Computed values

Formula & Symmetry & System & measured & Theory & Remark & Result \\
\hline
Sn$_2$Pd & Fm$\bar{3}$m & +3% uniaxial strain along [001], other dimensions held & - & r2SCAN & - & density of states within about 0.2 eV of the Fermi level 0.374 states/eV per atom; mean Fermi velocity 9.988 10⁵ m/s; energy relative to the unstrained cell 6.890 meV/atom; uniaxial stress, positive in tension 3.096 GPa \\
NbSe$_2$ (niobium(IV) selenide) & P6$_3$/mmc & - & - & HSE06+D3(BJ) & - & density of states within about 0.4 eV of the Fermi level 0.479 states/eV per atom \\
rock-salt baria & Fm$\bar{3}$m & at 8 GPa & - & PBEsol & - & volume 19.0 Å³ per atom \\
Pt$_3$Y$_2$Ca & P4/mmm & - & - & MACE-MPA-0 (machine-learned potential) & - & shear modulus (Hill average) 34.34 GPa; Young's modulus (Hill average) 90.27 GPa; elastic constant C11 125.8 GPa; elastic constant C12 60.64 GPa; elastic constant C13 57.58 GPa; elastic constant C33 126.5 GPa \\
Sr2ZrTiN4 & P4mm & - & - & TASK & doubtful & mean electron effective mass 0.37 electron masses \\
Si$_4$GeSn$_3$ & P$\bar{4}$3m & - & - & SCAN & doubtful: it includes the strain energy of another functional's geometry & formation energy 0.17 eV per atom \\
TiHf$_2$SiO$_8$ & I$\bar{4}$m2 & - & - & PBEsol & - & mean lattice thermal conductivity at 300 K 5.448 W/(m K); lattice thermal conductivity across the c axis at 300 K 5.378 W/(m K); lattice thermal conductivity along the c axis at 300 K 5.588 W/(m K); mean lattice thermal conductivity at 300 K with a single isotope of each element 5.461 W/(m K) \\
In$_2$Gd$_2$Se$_5$S & Cm & - & - & rVV10 & without LO-TO splitting & highest zone-center phonon frequency 257 cm⁻¹ \\
Ba$_2$SbBr & P4/mmm & - & - & MACE-MPA-0 (machine-learned potential) & - & shear modulus (Hill average) 15.50 GPa; Young's modulus (Hill average) 38.63 GPa; elastic constant C11 40.42 GPa; elastic constant C12 22.68 GPa; elastic constant C13 5.51 GPa; elastic constant C33 83.02 GPa \\
Zr$_4$InScN$_6$ & C2/m & - & - & r2SCAN & - & theoretical band gap 0.00 eV \\
AlNbO$_4$ (aluminum orthoniobate) & I$\bar{4}$m2 & +2% biaxial strain in the (001) plane & - & PBEsol & without LO-TO splitting & highest zone-center phonon frequency 645 cm⁻¹ \\
Ba2CoSn & R3m & - & - & BEEF-vdW & - & volume 40.7 Å³ per atom \\
TlMgSbCl$_6$ & P312 & - & - & LDA & doubtful: it relaxed to a cell whose proportions differ from the given one's by over 8% & volume 27.8 Å³ per atom \\
Cd$_3$PbSe$_2$S$_2$ & C2 & +4.5% shear strain between [001] and [010] & - & PBEsol & - & static dielectric constant 11.8 \\
L12 PbPt$_3$ & - & - & - & LAK & - & formation energy -0.07 eV per atom \\
GaCoGe & P4/nmm & - & - & PBEsol & - & volume 14.0 Å³ per atom \\
TaLiTe$_2$ & P6$_3$/mmc & - & - & MS-B86bl & - & volume 22.6 Å³ per atom \\
Al$_2$InP$_3$ & I$\bar{4}$m2 & at 4 GPa & - & PBEsol & - & lowest optical phonon at the zone centre (negative if imaginary) 78.44 cm⁻¹; mean lattice thermal conductivity at 300 K 26.61 W/(m K); lattice thermal conductivity across the c axis at 300 K 31.07 W/(m K); mean lattice thermal conductivity at 300 K with a single isotope of each element 26.66 W/(m K) \\
SbNS$_2$Cl$_6$ & Immm & at 2 GPa & - & rVV10 & without LO-TO splitting & highest zone-center phonon frequency 1470 cm⁻¹ \\
Pb$_6$S$_2$SeTe$_3$ & C2/m & - & - & PBEsol & - & shear modulus (Hill average) 28.63 GPa; Young's modulus (Hill average) 72.23 GPa; Poisson's ratio (Hill average) 0.261; longitudinal speed of sound in a polycrystal 3.286 km/s; transverse speed of sound in a polycrystal 1.868 km/s \\
CdZn2S2Se & Imm2 & - & - & PBEsol & doubtful & static dielectric constant 10.0 \\
Sb$_2$Se$_2$Te & R3m & -2.4% uniaxial strain along [1-100] & - & r2SCAN+D3(BJ) & - & theoretical smallest direct gap 0.552 eV \\
Sc2AgGa & Fm-3m & - & - & HSE06 & - & volume 19.6 Å³ per atom \\
Al$_4$Mo & I4/m & - & - & HSEsol & - & theoretical band gap 0.00 eV \\
alpha-N & Pa-3 & at 1 GPa & - & HSE06+D3 & doubtful: two programs disagree under rVV10 & volume 18.5 Å³ per atom \\
ZnCu$_2$SiS$_2$Se$_2$ & Fmm2 & - & - & LDA & - & transverse speed of sound in a polycrystal 2.712 km/s; elastic Debye temperature 340.9 K \\
YHfNi & P4/nmm & - & - & PBEsol & - & resistivity times mean free path, ρλ (in the basal plane) 12.11 10⁻¹⁶ Ω m²; resistivity times mean free path, ρλ (along c) 16.63 10⁻¹⁶ Ω m²; Poisson's ratio (Hill average) 0.325; longitudinal speed of sound in a polycrystal 4.063 km/s; transverse speed of sound in a polycrystal 2.069 km/s; elastic Debye temperature 250.6 K \\
Y6CrIn2N3 & C2/m & - & - & AM05 & - & net magnetic moment 0.37 μB per atom \\
Ga$_4$As$_3$Sb & R3m & - & - & AM05 & doubtful: it includes the strain energy of another functional's geometry & formation energy -0.26 eV per atom \\
beta-MoSi2 & P6222 & +2.4% biaxial strain in the (10-10) plane & unstrained MoSi2 (I4/mmm): highest zone-centre phonon 440 cm⁻¹ (Raman scattering) & PBEsol & without LO-TO splitting & highest zone-center phonon frequency 397 cm⁻¹ \\
Co2Al2Ge & C2/m & - & - & PET-OMat-S (machine-learned potential) & - & highest zone-centre vibration of the computed cell 371.8 cm⁻¹ \\
Sr4PbSe5 & I4/m & - & - & MACE-MPA-0 (machine-learned potential) & - & volume 31.1 Å³ per atom \\